As measured, Bi2O3 (P21/c) has a volume of 16.47 Å³/atom (diffraction). According to r2SCAN, α-Bi2O3 [P21/c] has a cell volume per atom of 16.2 A^3/atom.
According to r2SCAN, LaMg3N3 [P63/mmc] has a ΔH_f of -1.02 eV/atom.
According to hybrid HSE06, quasi-harmonic to first order, dysprosium orthoferrite [R3c] has an α_L (directional avg., 300 K, HSE06) of 6.1 ×10⁻⁶ K⁻¹, an average linear CTE (300–1000 K, HSE06) of 7.5 ×10⁻⁶ K⁻¹, a HSE06-calculated mean Grüneisen constant at room temperature of 0.90 and a HSE06 thermal pressure coefficient at room temperature of 2.54 MPa/K.
According to HSE06, TlSnF3 [Cc] has a calculated lowest direct bandgap of 3.87 eV.
At the r2SCAN level, BiAlO3 [P212121] (no spin) shows a ΔH_f of -2.27 eV/atom.
At the r2SCAN level, SrNiN [Cmcm] (remark: not an altermagnet) shows a current spin polarization P (maximized over direction) of 0.00 %, a maximum altermagnetic splitting ΔE_max of 0.00 eV and a mean altermagnetic spin-splitting energy ⟨ΔE⟩ of 0.000 eV.
At the r2SCAN level, YNiB [P213] (spin polarisation off) shows a cell volume per atom of 14.5 A^3/atom.
According to r2SCAN, Zn2ScF7 [P-1] (spin polarisation off) has a ΔH_f of -3.23 eV/atom.